DFT results

Q: What does PET-MAD-S 1.6 (machine-learned potential) give for cubic ordered HgSe0.25S0.75 in P-43m, #215?
A: The B0 is 52 GPa.

Q: What does GGA-PBEsol give for orthorhombic Cd4SeS2Te in Pmm2, #25?
A: The B0 is 54 GPa.

Q: What does PET-OMat-S (machine-learned potential) give for PdNiAlBi in Pmn21?
A: The B0 is 103 GPa.

Q: What does GGA-PBE give for orthorhombic Fe2CoNi in Pmmm, #47?
A: The B0 is 185 GPa.

Task: estimate the PET-OMAD-S (machine-learned potential) result for orthorhombic Ti2MoWSi8 in C222, #21.
Answer: B0 169 GPa

Q: What does rVV10 give for rhombohedral SnI2 in R-3m, #166?
A: The B0 is 17 GPa.

Task: estimate the Stillinger-Weber (force field) result for monoclinic Zn5HgS4Se2 in Cm, #8.
Answer: B0 78 GPa

As measured, ScAlO3 (orthorhombic perovskite, Pnma) has a bulk modulus of 218 GPa (298 K).
Q: What does GGA-PBE give for rhombohedral ScAlO3 in R3c, #161?
A: The B0 is 178 GPa.

Q: What does SevenNet-0 (machine-learned potential) give for Li3Ga2AlS6 in C2/m?
A: The B0 is 52 GPa.

Q: What does PET-OMAD-S (machine-learned potential) give for Ag4AuCuSn6 in R-3?
A: The B0 is 73 GPa.

Q: What does PET-MAD-S 1.6 (machine-learned potential) give for triclinic TaNbN in P1, #1?
A: The B0 is 230 GPa.

Task: estimate the PET-OMat-S (machine-learned potential) result for tetragonal IrPd2NiGe2 in P-4m2, #115.
Answer: B0 161 GPa

Task: estimate the PET-OMat-S (machine-learned potential) result for TiTa2Co9 in Cmmm.
Answer: B0 220 GPa

Task: estimate the PET-MAD-S 1.6 (machine-learned potential) result for orthorhombic Ag2CuSn in Pmmn, #59.
Answer: B0 90 GPa

Q: What does PET-OMat-S (machine-learned potential) give for orthorhombic MnFeNi2 in Pmmm, #47?
A: The B0 is 129 GPa.

When CsBr (Pm-3m) is measured, the bulk modulus is 15.5 GPa (CsCl type).
Q: What does PBE+D3(BJ) give for CsCl-type CsBr?
A: The B0 is 15 GPa.

As measured, Si3N4 (β, P63/m) has a bulk modulus of 234 GPa.
Task: estimate the PET-OMat-S+D3(BJ) (machine-learned potential) result for willemite-II Si3N4 in I-43d.
Answer: B0 260 GPa

Q: What does GGA-PBEsol give for In2Ga3As5 in C2?
A: The B0 is 57 GPa.

Q: What does r²SCAN give for tetragonal Y2PN in P4/mmm, #123?
A: The B0 is 111 GPa.

Task: estimate the MACE-MPA-0 (machine-learned potential) result for monoclinic IrPtCo2Ni4Si8 in Cm, #8.
Answer: B0 174 GPa

Task: estimate the GGA-PBE result for GeSi2C2Sn in P3m1.
Answer: B0 107 GPa

Task: estimate the GGA-PBE result for orthorhombic K4Li2AsP in Amm2, #38.
Answer: B0 17 GPa

Q: What does GGA-PBEsol give for orthorhombic CoWMo2Si8 in Immm, #71?
A: The B0 is 212 GPa.

Task: estimate the MACE-MPA-0 (machine-learned potential) result for monoclinic SrCu2N2 in P2/m, #10.
Answer: B0 77 GPa

Task: estimate the GGA-PBEsol result for cubic ordered CsBr0.25Cl0.75 in Im-3m, #229.
Answer: B0 18 GPa

In experiments on Ir0.75Ru0.25 (alloy, Fm-3m), the bulk modulus is 332 GPa (X-ray diffraction in a diamond anvil cell).
Q: What does PET-OMAD-S (machine-learned potential) give for cubic RuIr3 in Pm-3m, #221?
A: The B0 is 373 GPa.

Task: estimate the MACE-MPA-0 (machine-learned potential) result for Al4SnSiO10 in Amm2.
Answer: B0 195 GPa

Q: What does MACE-MPA-0 (machine-learned potential) give for rhombohedral Ge5Si7 in R3, #146?
A: The B0 is 83 GPa.

Q: What does MACE-MPA-0 (machine-learned potential) give for Sn2GeN4 in I-42d?
A: The B0 is 118 GPa.

Q: What does PET-OMat-S (machine-learned potential) give for Ti4AuZn in C2/m?
A: The B0 is 117 GPa.

Q: What does GGA-PBEsol give for rhombohedral InSc3O6 in R3, #146?
A: The B0 is 181 GPa.

Q: What does GGA-PBE give for SrCaSn2O6 in Fm-3m?
A: The B0 is 145 GPa.